Simulation summary

We ran DD-RSH-CAM with spin-orbit coupling on monoclinic SrBiO$_{3}$ (strontium bismuth oxide) in P2$_{1}$/c, #14 and found that its calculated band gap is 1.38 eV.
Measurements on MgZn3Te4 (alloy, F-43m) find a band gap of 2.4 eV (UV-vis-NIR transmittance). We ran G0W0 with spin-orbit coupling on MgZn3Te4 in I-42m and found that its calculated band gap is 2.57 eV.
We ran HSE06 on tetragonal MgZrN$_{2}$ (magnesium zirconium nitride) in I4$_{1}$/amd, #141 and found that its calculated band gap is 1.59 eV.
We ran r²SCAN+rVV10 on rhombohedral Sr$_{4}$Se$_{3}$S in R$\bar{3}$m, #166 and found that its calculated band gap is 2.60 eV.